DFT results

Formula, Symmetry, System, Functional, Remark, Result, experiment
Bi₃V₁₆O₃₂, P1, -, r2SCAN+U, -, density 5.57 g/cm³; energy above competing phases 13 meV/atom, -
Li3YNi8, R3m, -, DFT (r2SCAN), the magnetic order is undecided, net magnetic moment 0.00 μB/atom, -
Ag₁₆Hg₇PdGe₈O₃₂, P1, -, DFT (r2SCAN), -, volume 14.7 Å³/atom, -
Cd5OS4, I-4m2, (100) surface, DFT (r2SCAN), -, surface energy 0.48 J/m2, -
weberite-type Sm₃TaO₇, C222₁, (011) surface, DFT (r2SCAN), 4f levels left out, ionization energy 6.17 eV, -
neodymium tritelluride, Cmcm, -, r2SCAN+rVV10, -, volume 31.4 Å³/atom, NdTe3 (Ama2): volume = 30.64 Å³/atom (diffraction)
BaBi₂O₆, P-31m, -, G0W0 with the Bethe-Salpeter equation (from r2SCAN), -, computed optical gap by G0W0 and the Bethe-Salpeter equation 2.90 eV; energy of the lowest direct exciton by G0W0 and the Bethe-Salpeter equation 2.96 eV; computed binding energy of the exciton that the optical gap counts 0.44 eV, optical gap = 1.93 eV (diffuse reflectance)
IrCuBe₂, Fm-3m, -, DFT (r2SCAN), -, bulk modulus 208 GPa, -
Nb2Mo3Ga3, P63/mcm, (0001) surface, DFT (r2SCAN), -, surface energy 1.65 J/m2, -
Ba3Cu2O6, I4/mmm, -, DFT (r2SCAN), -, largest atomic moment 0.67 μB; magnetisation 0.00 T; size of the spin polarisation at Fermi level 0.00 %; lead of parallel spins over the best other order -30 meV per magnetic atom, -
Pt₅Cd, Cmmm, -, r2SCAN+rVV10, -, volume 15.6 Å³/atom, -
Na₂MnCr₂O₆, Cmcm, -, r2SCAN+U, -, formation energy -2.19 eV/atom, -
GaAlSb₂, R3m, neutral v_{Al} defect, r2SCAN+rVV10, -, change of the net moment by a vacancy 0.00 μB, -
Fe5Ir7, Cmmm, (201) surface, DFT (r2SCAN), "on (201), O next to Fe and Ir, H to Ir", energy of H2O's fragments side by side in r2SCAN -0.96 eV, -
CaRh₃Si₂, Imma, (121) surface, DFT (r2SCAN), -, work function 4.31 eV, -
In4SbSe3, I4/mmm, -, "r2SCAN+rVV10, for its lowest face", -, surface energy 0.43 J/m²; work function 4.32 eV, -